Computed values

At the AM05 level, In2AsSb (P3m1) (at 1.5 GPa) shows a calculated VBM–CBM gap of 0.00 eV. Measurements on InAs0.50Sb0.50 (alloy, zinc blende, F-43m) find a band gap of 0.11 eV (film, 5 K, magneto-infrared transmission).
According to PBE+D3(BJ), tetragonal RbCuO (I4/mmm, no. 139) has a calculated VBM–CBM gap of 1.19 eV.
According to PBEsol, trigonal CoZnTe₂ (P-3m1, no. 164) (uniaxial [11-20] strain of +1.5%, laterally clamped) has a calculated VBM–CBM gap of 0.00 eV.
According to revPBE+D3(BJ), trigonal HgZnAsI (P3m1, no. 156) has a calculated VBM–CBM gap of 0.00 eV.
According to LAK, a sheet of Sc₂Ge₂S₅ has a calculated VBM–CBM gap of 1.57 eV.
At the HSE06 level, tetragonal baria (P4/nmm, no. 129) (cell parameters taken from PbO) shows a calculated VBM–CBM gap of 3.60 eV. In experiments on unstrained BaO (Fm-3m), the band gap is 4.2 eV (single crystal).
At the PBE0 level, rhombohedral ScBiAl₂O₆ (R3, no. 146) (ε_[0001] = -1.6%, uniaxial) (remark: doubtful: the step to a band edge, which was taken from another method's bands, may not hold here) shows a calculated VBM–CBM gap of 4.89 eV.
According to r2SCAN, Sn2Si4C5Ge (P3m1) (+2.4% biaxial strain in the (10-10) plane) has a calculated VBM–CBM gap of 0.00 eV.
At the PBEsol level, rhombohedral yttrium sesquioxide (R-3c, no. 167) (cell parameters taken from In₂O₃) shows a calculated VBM–CBM gap of 4.63 eV. In experiments on unstrained Y2O3 (bixbyite, Ia-3), the band gap is 5.5 eV.
At the PBEsol level, orthorhombic CoCuSi₂ (Pmc2₁, no. 26) (under biaxial strain of -1% in the (001) plane) shows a calculated VBM–CBM gap of 0.00 eV.
According to LDA, MgSnF4 (Pmn21) has a calculated VBM–CBM gap of 3.56 eV.
According to PBE, trigonal MgZn₂S₂Se (P3m1, no. 156) (2 GPa) has a calculated VBM–CBM gap of 1.82 eV.
At the PBE+D3 level, trigonal tellurium (remark: doubtful: so small a gap may close between the k-points) shows a calculated VBM–CBM gap of 0.09 eV. In experiments on Te (P3121), the band gap is 0.33 eV (hexagonal).
According to PBE, PbSiGe6 (Amm2) has a calculated VBM–CBM gap of 0.00 eV.
According to PBE+rVV10L, InGaS2 (P-6m2) has a calculated VBM–CBM gap of 1.01 eV.
At the PBEsol level, rhombohedral Ti₂Si₃C₃Sn₂ (R3m, no. 160) shows a calculated VBM–CBM gap of 0.00 eV.